First-principles data

[LDA] Ge2S3Se, Te substituting for S (site 2 of 3) in a sheet, 1 in 18: substitution energy = 0.88 eV
[rev-vdW-DF2] ordered W0.5Mo0.5Te2 in P-6m2: formation energy = -0.15 eV per atom
[r²SCAN] ZrTiNbN3 in Imm2, (010) surface, 6.6 Å film: surface energy = 1.49 J/m²
[MACE-MPA-0 (machine-learned potential)] Cs2Pd2PtSe4 in Fmmm: formation energy = -0.76 eV per atom
[GGA-PBEsol] InGaAs2 in P-4m2, neutral In vacancy (site 2 of 2), 24-atom cell: mean outward shift of the defect site's first shell of neighbours = -0.389 Å, largest shift of a host atom = 0.477 Å
[LDA] Mg2ZnCl6 in C2/m, nanosheet, number of layers: 2: electron effective mass = 0.41 electron masses
[PBEsol+SOC] rocksalt thorium mononitride in Fm-3m, Cl dopant on a N site (Cl_N), 1 of 16 replaced: density of states within about 0.4 eV of the Fermi level = 0.440 states/eV per atom
[AM05] ordered Cd0.75Zn0.25Te0.25Se0.75 in Amm2: volume = 28.1 Å³ per atom
[LDA] zinc-blende AlP in F-43m: calculated band gap = 1.42 eV; vs experiment: band gap = 2.52 eV (0 K, indirect)
[MACE-MPA-0 (machine-learned potential)] ordered YSc0.5In0.5N2 in P2/m, Hf dopant on an Y site (Hf_Y) (site 1 of 2), 1 of 8 replaced: substitution energy = -0.24 eV
[HSE06@PBE] ordered In0.5Al0.5N in R3m, (11-20) surface plane, 9.9-Å-thick slab: calculated smallest direct gap = 1.965 eV; vs experiment: In0.5Al0.5N (alloy, wurtzite, P63mc): optical gap = 2.56 eV (film, sputtered on sapphire, degenerate n-type 10^20-10^21 cm-3, Burstein-Moss shifted)
[GGA-PBE] CoCuAl in P3m1, (11-20) surface plane, 4.0-Å-thick slab: density of states within about 0.2 eV of the Fermi level = 0.828 states/eV per atom, spin polarisation near the Fermi level = -24.71 %, largest spin moment on one atom = 1.566 μB
[PBE+D3(BJ)] BiSbTe3 in R3m, nanosheet, 1L (remark: doubtful): electron affinity = 4.21 eV
[HSE06@PBE] zincblende magnesium selenide: calculated smallest direct gap = 3.562 eV; vs experiment: band gap = 4.05 eV (zinc blende, 300 K)
[GGA-PBEsol] TaWSe4 in Pmmn (remark: doubtful): density of states within about 0.4 eV of the Fermi level = 0.451 states/eV per atom
[r²SCAN] orthorhombic GeS in Pnma, sheet, 1 layer: ionization energy = 5.18 eV; vs experiment: GeS (orthorhombic layered, Pnma): ionisation energy = 5.74 eV (XPS)
[PBE+D3(BJ)] MoSeTe in P21/m, nanosheet, number of layers: 2: density of states within about 0.2 eV of the Fermi level = 0.299 states/eV per atom
[r2SCAN+SOC] ScInGa2Se6 in P-3m1: density of states within about 0.4 eV of the Fermi level = 0.306 states/eV per atom
[GGA-PBEsol] NbW2CrP2 in P4mm, (110) surface plane, 6.8-Å-thick slab (remark: doubtful): density of states within about 0.2 eV of the Fermi level = 0.610 states/eV per atom
[GGA-PBE] zincblende aluminum antimonide: highest zone-centre vibration of the computed cell = 311.6 cm⁻¹
[HSE] SnGe4Si in P3m1, (11-20) surface plane, d_slab = 8.3 Å, hydrogen termination: calculated band gap = 1.53 eV
[PBE+D3(BJ)] TiMoS2Se2 in P-6m2, Cl dopant on a S site (Cl_S), 1 of 8 replaced: lattice constant a = 3.290 Å, lattice constant c = 12.21 Å, mean distance from the doped site to its 3 nearest neighbours = 2.528 Å, change in volume per atom = 1.122 %
[GGA-PBEsol] PdNiGeSi in Pmc21, (010) surface plane, 17.7-Å-thick slab: calculated band gap = 0.00 eV
[GGA-PBE] ordered Ge0.4Si0.6C in P3m1, neutral C-on-Ge antisite (C_Ge) (site 1 of 2), 40-atom simulation cell: mean outward shift of the defect site's first shell of neighbours = -0.270 Å, largest shift of a host atom = 0.288 Å
[PBE0@PBE] InGaAlAs3 in Imm2, (010) surface plane, 10.3-Å-thick slab: calculated band gap = 2.06 eV
[MACE-MPA-0 (machine-learned potential)] Ti2Mo5 in C2/m: lowest optical phonon at the zone centre (negative if imaginary) = 132.6 cm⁻¹
[LDA] Co4GeSi3 in R3, neutral N interstitial, 32-atom cell, from the pure elements (remark: doubtful: it includes the strain energy of another functional's geometry): formation energy = 1.50 eV
[PET-OMat-S (machine-learned potential)] ordered Si2.5Ge0.5C2 in Cm, neutral missing C atom (V_C) (site 2 of 2), supercell size: 30 atoms, reference: pure elements: formation energy = 3.32 eV
[GGA-PBE] Ce2BiO2 in I4/mmm: density of states within about 0.2 eV of the Fermi level = 0.206 states/eV per atom, spin polarisation near the Fermi level = 6.13 %, largest spin moment on one atom = 1.028 μB
[r²SCAN] Pt5PdSi3 in C2, Ni substituting for Pd, 1 in 4: density of states within about 0.4 eV of the Fermi level = 0.279 states/eV per atom
[GGA-PBE] CdHgSSe in R3m, (11-20) surface, 4.3 Å film: mean distance to the nearest neighbour = 2.530 Å, distance between the film's outermost nuclei = 2.768 Å, shortest distance between two atoms = 2.487 Å
[GGA-PBEsol] Ni2GeNb in Pmmn, (100) surface plane, 6.0-Å-thick slab: density of states within about 0.2 eV of the Fermi level = 0.974 states/eV per atom